DFT results

PET-MAD-S 1.6 (machine-learned potential) predicts that Ba4RhAg3 in R-3m has a B0 of 33 GPa. GGA-PBEsol gives Ir7Hg in Fm-3m ((111) in-plane biaxial strain of -1.5%) a volume of 14.4 A^3/atom. GGA-PBEsol predicts that Ba2SiGeTe6 in P-1 (ordering with P-1 symmetry, 0% of pairs unlike) has an E_form of -0.69 eV/atom. OFR2 gives bixbyite-type Ni2O3 a net magnetic moment μ of 0.40 μ_B/atom. GGA-PBEsol gives Fe3CoSi4 in R3 (under biaxial strain of +3.6% in the (0001) plane, other dimensions fixed) a mean nearest-neighbour distance of 2.302 Å, a shortest Fe nearest-neighbour distance of 2.315 Å and a longest Fe–neighbour distance in the first coordination sphere of 2.803 Å. GGA-PBEsol predicts that Co2PdFe4 in I4mm (+1.6% biaxial strain in the (110) plane) has a volume of 11.8 A^3/atom. GFN1-xTB (tight binding) gives Nb2MoWSe8 in Pm (remark: doubtful: it relaxed to a cell whose proportions differ from the given one's by over 8%) a volume of 18.3 A^3/atom. PET-OMAD-S+D3(BJ) (machine-learned potential) predicts that CdZn3S3Se in Cm (remark: without LO-TO splitting) has a highest-frequency Γ mode without LO–TO splitting of 333 cm^-1. rev-vdW-DF2 predicts that WMoSSe3 in Pm (ε_[010] = -0.8%, uniaxial) has a calculated smallest direct gap of 1.148 eV. r²SCAN predicts that Ba2TaGeO6 in P4/mmm (cell parameters taken from Ba2TaSnO6) has a B0 of 100 GPa. r²SCAN predicts that UCoGa5 in P4/mmm (remark: without LO-TO splitting) has a highest-frequency Γ mode without LO–TO splitting of 262 cm^-1. r²SCAN predicts that MnBSn in P2_1/m has a volume of 12.9 A^3/atom. r²SCAN gives Ta2Ir12AlGa in I4/mmm (cell parameters taken from Ta2Co12AlGa) an electronic density of states near the Fermi level (within about 0.4 eV) of 0.462 states/eV per atom. GGA-PBEsol gives double perovskite Ba2ZnMoO6 a volume of 13.1 A^3/atom. GGA-PBEsol predicts that CaZrPb2O6 in F-43m (on the lattice of CaTiPb2O6) has a median of the energy distribution of optical transitions of 6.432 eV. PET-OMat-S (machine-learned potential) predicts that MnPt7 in I4/mmm (+1.5% uniaxial strain along [001]) has a volume of 15.5 A^3/atom. revTPSS predicts that Fe3Pt2Pd3 in P-4m2 (remark: doubtful: it includes the strain energy of another functional's geometry) has an E_form of -0.12 eV/atom. LDA predicts that cubic perovskite KTaO3 has a calculated smallest direct gap of 2.652 eV. In the lab, it shows a smallest direct gap of 4.15 eV (295 K, spectroscopic ellipsometry). mBEEF predicts that Sc4NiPt3Cu4Sn4 in P-43m has a calculated electronic band gap of 0.00 eV. r²SCAN predicts that SrO in P6_3/mmc ((11-20) in-plane biaxial strain of -1%) has a hole effective mass (harmonic mean over directions) of 0.841 m0, a median of the energy distribution of optical transitions of 9.095 eV, an E_strain of 2.303 meV per atom and a mean biaxial stress (tension positive) of -1.998 GPa. rigid-ion Morse (force field) predicts that low cristobalite (SiO2) has a volume of 13.3 A^3/atom. As measured, it has a volume of 14.27 Å³/atom (diffraction). GGA-PBEsol predicts that HfZrMo6N8 in Fmmm has an electronic density of states near the Fermi level (within about 0.4 eV) of 0.568 states/eV per atom. GGA-PBEsol predicts that Sr2SnO4 in P4_2/ncm has a median of the energy distribution of optical transitions of 8.412 eV. evGW0@r2SCAN gives HgCr2O4 in I4_1/amd ((100) in-plane biaxial strain of -1%) a calculated smallest direct gap of 2.308 eV.